Simulation summary

With r²SCAN, we obtain for ZrSiO4 (I41/amd) (+4.5% biaxial strain in the (110) plane, other dimensions held) a mean nearest-neighbor separation of 1.751 Å, a shortest O–neighbor distance in the first coordination shell of 1.661 Å and a d_max from O to its first coordination shell of 1.661 Å.
With LDA, we obtain for V2MoRu (P4/mmm, No. 123) a formation energy of -0.25 eV per atom.
Calculations on YTiN2 (R-3m, No. 166) with LDA yield a cell volume per atom of 11.2 A^3/atom.
With r²SCAN, we obtain for ordered Hf0.25Ti0.75N (Pmmm, No. 47) (remark: without LO-TO splitting) an ω_max(Γ) of 605 cm-1.
Calculations on Cs3Ag3Sb2 (R-3m, No. 166) with PBEsol yield a lowest zone-centre optic mode frequency (negative when imaginary) of 25.51 cm-1, a mean clamped-ion dielectric constant of 7.729 and a static refractive index n(0) averaged over directions of 2.780.
With PBEsol, we obtain for CaF2-type cobalt disilicide (+4.5% shear strain between [110] and [001]) a lowest zone-centre optic mode frequency (negative when imaginary) of 329.2 cm-1.
With PBEsol, we obtain for Ga7P2As3Sb2 (R3m, No. 160) a cell volume per atom of 23.5 A^3/atom.
Calculations on V4Pt (R-3m, No. 166) with r2SCAN+SOC yield an average DOS within approximately ±0.2 eV of the Fermi level of 0.925 states/eV per atom.
With LDA, we obtain for YAlO3 (P21/m) a lowest zone-centre optic mode frequency (negative when imaginary) of 91.22 cm-1, a mean clamped-ion dielectric constant of 3.361 and a static refractive index n(0) averaged over directions of 1.833. In the lab, YAlO3 (Pnma) shows a refractive index of 1.938 (at 589 nm). In the lab, YAlO3 (orthorhombic distorted perovskite (Pbnm), Pnma) shows an electronic permittivity of 3.625 (single crystal, along b, 300 K, spectroscopic ellipsometry).
With PET-OMat-S (machine-learned potential), we obtain for Cd2Hg2Zn3Te7 (R3m, No. 160) (remark: without LO-TO splitting) an ω_max(Γ) of 175 cm-1.
Calculations on B3PAsSb (Cm, No. 8) (+1.6% uniaxial strain along [100], other dimensions held) with DD-RSH-CAM yield a calculated direct gap Eg,dir of 1.547 eV.
Calculations on LaNi2P2 (I4/mmm, No. 139) (at 6 GPa) with HSE06 (remark: without LO-TO splitting) yield an ω_max(Γ) of 348 cm-1.